Calculated properties

formula & symmetry & case & method & remark & result & observed \\
\hline
MoSSe & P3m1 & +3% biaxial strain in the (0001) plane, other dimensions held & PBE+D3(BJ) & - & energy difference ΔE with respect to the unstrained lattice 23.72 meV atom⁻¹; mean in-plane stress σ_∥ (positive = tensile) 6.751 GPa & - \\
RbYCr₂O₆ (rubidium yttrium chromium oxide) & P4/mmm & -1.2% uniaxial strain along [100] & RPBE & - & total magnetic moment per atom 0.40 Bohr magnetons per atom & - \\
Cl1 H1 Li6 S2 & C2 & - & GGA-PBEsol & - & volume per atom 16.7 Å³ per atom & - \\
Cd2 Se1 Te1 & R3m & - & PBE+D3(BJ) & - & calculated band gap E_g 0.17 eV & - \\
Ru-Co-Ni-Al compound Ru₄CoNiAl₆ & Cmmm & - & optB86b-vdW & - & largest local magnetic moment (spin contribution) 0.356 μB & - \\
HfSSe & P3m1 & -4.5% uniaxial strain along [0001] & rev-vdW-DF2 & - & lowest zone-center optical phonon frequency (negative if imaginary) 107.3 1/cm & - \\
Co3 Ge1 Si2 Ti3 & P-6 & - & MACE-MPA-0 (machine-learned potential) & - & second-order elastic constant C44 117.0 GPa; ν (Hill average) 0.322; longitudinal wave velocity of the polycrystalline aggregate 6.765 km/s; shear sound speed (polycrystalline) 3.464 km/s; Debye temperature Θ_D from the average sound velocity 488.4 K & - \\
Mg3Cu4O7 & R3m & - & GGA-PBE & - & E_f -1.37 eV atom⁻¹ & - \\
HfMoWTiO8 & Pmmm & +2% biaxial strain in the (100) plane & GGA-PBE & - & spin polarisation near the Fermi level 28.57 %; largest local magnetic moment (spin contribution) 1.265 μB; energy difference ΔE with respect to the unstrained lattice 9.296 meV atom⁻¹; mean in-plane stress σ_∥ (positive = tensile) 6.399 GPa & - \\
WS₃ (tungsten sulfide) & Pm-3m & -2.4% biaxial strain in the (111) plane & r²SCAN & doubtful & energy difference ΔE with respect to the unstrained lattice 11.73 meV atom⁻¹ & - \\
K-Pd-In compound KPdIn & F-43m & at 1.5 GPa & GGA-PBE & - & volume per atom 27.7 Å³ per atom & - \\
Ga2 Ge1 Te4 & R3m & - & rVV10 & - & volume per atom 28.5 Å³ per atom & - \\
RbVWO₆ (rubidium vanadium tungsten oxide) & Ima2 & - & PBE+U & - & volume per atom 14.9 Å³ per atom & - \\
GaAl2PAs2 & P3m1 & +1% uniaxial strain along [0001], other dimensions held & GGA-PBEsol & doubtful & ε_∞ (isotropic average) 10.38; mean long-wavelength refractive index 3.222 & - \\
Mo1 O9 Te2 & Cmmm & - & SCAN & - & calculated minimum vertical band gap 1.447 eV & - \\
Zn₂CdO₃ (zinc cadmium oxide) & Cmc2₁ & +1% biaxial strain in the (001) plane & GGA-PBE & - & cell length a 10.34 Å; lattice parameter b 5.961 Å; unit cell dimension c 5.363 Å; theoretical density 5.852 g cm⁻³; mean nearest-neighbour distance 2.041 Å; distance from oxygen to the closest atom in its first coordination shell 2.002 Å & - \\
HfW₂TiO₈ (hafnium tungsten titanium oxide) & Cmm2 & +0.75% biaxial strain in the (001) plane & GGA-PBE & - & calculated band gap E_g 0.00 eV & - \\
Ag-In-Sn compound Ag₉InSn₂ & P-6m2 & -2.4% biaxial strain in the (11-20) plane & GGA-PBE & - & lattice strain Δd/d_0 of the (11-20) planes 3.926 % & - \\
LiMg6GaO8 & P4/mmm & - & CHGNet 0.3.0 (machine-learned potential) & - & volume per atom 9.6 Å³ per atom & - \\
PbZnSe₂ (lead zinc selenide) & Cm & - & HSE06@PBE & - & calculated band gap E_g 0.99 eV & - \\
Bi & P4/nmm & - & MACE-MPA-0 (machine-learned potential) & - & volume per atom 34.8 Å³ per atom & Bi (R-3m): volume 34.99 Å³/atom (4 K, diffraction) \\
CsBiF4 & R-3m & at 6 GPa & DFT-LDA & - & volume per atom 17.0 Å³ per atom & - \\
Nb1 S7 Se1 W3 & P3m1 & - & PBE+D3(BJ) & - & N(E) within ~0.4 eV of E_F 0.191 states/eV per atom & - \\
In3GaAs4 & R3m & - & r²SCAN & doubtful: the gap is so narrow that the bands may be crossed or inverted & calculated band gap E_g 0.02 eV & In3GaAs4 (alloy, F-43m): band gap 0.57 eV (13 K, photoluminescence) \\